Simulation summary

Within AM05, monoclinic CaTeO4 (calcium tellurate) (P2/c) is found to have an average volume per atom of 13.3 A^3/atom. As measured, CaTeO4 (Pna21) has a volume of 16.87 Å³/atom (293 K, diffraction).
cubic SrLaZnIn (F-43m) was studied in DFT (PBEsol), where its average volume per atom equals 28.9 A^3/atom.
tetragonal Zr2Ge (I4/mcm) was studied in DFT (LDA), where its average volume per atom equals 19.0 A^3/atom.
tetragonal K2CaCdBi2 (P-4m2) was studied in DFT (PBEsol), where its average volume per atom equals 35.3 A^3/atom.